Calculated properties

Compound & Symmetry & Case & Method & Remark & Result & lab value \\
\hline
tetragonal La2PdZnAs2O2 & P-4m2 & - & DFT (PBEsol) & - & atomic volume 18.1 Å³ per atom & - \\
orthorhombic InGaPSb & P222_1 & - & r2SCAN meta-GGA & - & atomic volume 27.2 Å³ per atom & - \\
tetragonal RbLiSe & P4/nmm & +2.4% uniaxial strain along [100], other dimensions held & rev-vdW-DF2 & without LO-TO splitting & maximum zone-center phonon frequency (no LO-TO splitting) 360 cm-1 & - \\
triclinic C3H7PO2 & P-1 & at 1 GPa & rVV10 & - & atomic volume 9.3 Å³ per atom & - \\
monoclinic TiPtAl2 & P2_1/m & - & DFT (PBEsol) & - & lowest optical phonon frequency at Γ (imaginary shown as negative) 83.67 cm-1 & - \\
trigonal Hf3SSeTe4 & P3m1 & at 8 GPa & rev-vdW-DF2 & - & D(E) averaged from about 0.2 eV below to about 0.2 eV above EF 0.312 states/eV per atom & - \\
tetragonal PbSnSeTe & P4mm & - & optPBE-vdW & doubtful: so small a gap may close between the k-points & theoretical electronic band gap 0.03 eV & - \\
C7H6N4Se3 & P-1 & - & PET-MAD-S 1.6+D3(BJ) (machine-learned potential) & - & bulk modulus 8 GPa & - \\
rhombohedral GeBi2Se4 & R-3m & - & PET-OMat-S (machine-learned potential) & without LO-TO splitting & maximum zone-center phonon frequency (no LO-TO splitting) 222 cm-1 & - \\
triclinic C18H10Cl2O2S2 & P-1 & at 0.5 GPa & vdW-DF-cx & doubtful & hole effective mass mh* harmonically averaged over directions 6.551 m0 & - \\
Li2HPS4 & P1 & - & PBEsol+D3 & - & theoretical minimum direct band gap 2.553 eV & - \\
half-Heusler TiNiSn & - & - & r2SCAN meta-GGA & - & bulk modulus 137 GPa & bulk modulus 124.9 GPa \\
tetragonal FeRhPt & I4mm & +2.4% shear strain between [001] and [100] & r2SCAN meta-GGA & not the ground state & D(E) averaged from about 0.2 eV below to about 0.2 eV above EF 0.669 states/eV per atom; Fermi velocity averaged over the Fermi surface 5.041 10⁵ m/s; spin polarisation near the Fermi level -34.12 %; maximum spin magnetic moment on a single atom 3.411 μ_B & - \\
tetragonal SrAg2Si2 & I4/mmm & +2% biaxial strain in the (001) plane & r2SCAN meta-GGA & - & atomic volume 20.6 Å³ per atom & unstrained SrAg2Si2 (I4/mmm): volume 20.11 Å³/atom (diffraction) \\
tetragonal Fe5Si7 & I4mm & - & MACE-MPA-0 (machine-learned potential) & - & bulk modulus 148 GPa & - \\
monoclinic Hg6S5Te & C2 & - & r2SCAN meta-GGA & - & atomic volume 27.4 Å³ per atom & - \\
hexagonal Mn3As & P6_322 & - & DFT (PBEsol) & not the ground state & net spin moment 1.44 μB/atom & - \\
orthorhombic Co3Ga & Cmcm & spins ferromagnetic & DFT (PBEsol) & - & cell parameter a 6.522 angstrom; b-axis lattice constant 7.408 angstrom; unit-cell parameter c 3.676 angstrom; density 9.220 g/cm^3; mean nearest-neighbor separation 2.392 angstrom & - \\
orthorhombic Ru3Ga2B2 & Cmmm & +2.4% uniaxial strain along [001] & HSE06 hybrid DFT & - & D(E) averaged from about 0.2 eV below to about 0.2 eV above EF 0.288 states/eV per atom; total energy per atom referenced to zero strain 6.707 meV/atom; uniaxial stress (+ tensile, − compressive) 7.977 GPa & - \\
tetragonal MgZrIn & P4/nmm & - & HSE06 hybrid DFT & - & atomic volume 22.8 Å³ per atom & - \\
trigonal AgNiRhCl6 & P-31m & - & r2SCAN+rVV10 & - & net spin moment 0.22 μB/atom & - \\
monoclinic Ni3AgCu4 & P2/m & - & PET-OMat-S (machine-learned potential) & - & shear modulus (VRH average) 59.35 GPa; VRH-averaged elastic modulus E 158.0 GPa; Poisson's ratio from the Hill-averaged bulk and shear moduli 0.331; longitudinal sound velocity vl (polycrystalline) 5.042 km s⁻¹; aggregate shear-wave velocity VS 2.534 km s⁻¹; Debye temperature from elastic constants 368.7 K & - \\
A-type Y2O3 & P-3m1 & -3% uniaxial strain along [11-20] & DFT (PBEsol) & - & hole effective mass mh* harmonically averaged over directions 0.879 m0; total energy per atom referenced to zero strain 3.280 meV/atom; uniaxial stress (+ tensile, − compressive) -2.594 GPa & - \\
monoclinic K6Fe2O5 & Cm & +1.6% uniaxial strain along [001] & HSE06 hybrid DFT & - & theoretical electronic band gap 2.68 eV & - \\